Compound, Space group, Case, measured, Theory, Remark, Volume [Å³ per atom]
molybdenum germanide MoGe, P-6m2, -, -, DFT-r2SCAN, -, 15.8
ZrTi3N4, Cmmm, -, -, GFN1-xTB (tight binding), -, 9.3
rubidium azide, P4/mmm, 8 GPa, -, PET-MAD-S 1.6+D3(BJ) (machine-learned potential), -, 15.3
Hf2VTiN4, I4/mmm, -, -, DFT-PBEsol, not the ground state, 10.4
intermetallic CaTl, R-3m, -, CaTl (Pm-3m): volume = 28.47 Å³/atom (diffraction), DFT (LDA), -, 26.5
ZnSiN2, R3m, -4.5% biaxial strain in the (0001) plane, -, SevenNet-l3i5+D3(BJ) (machine-learned potential), -, 9.8
CdBeSSe, R3m, -, -, PW91, -, 21.4
vanadium monoselenide, P6_3/mmc, -, volume = 16.59 Å³/atom (diffraction), DFT-r2SCAN, not the ground state; doubtful, 19.3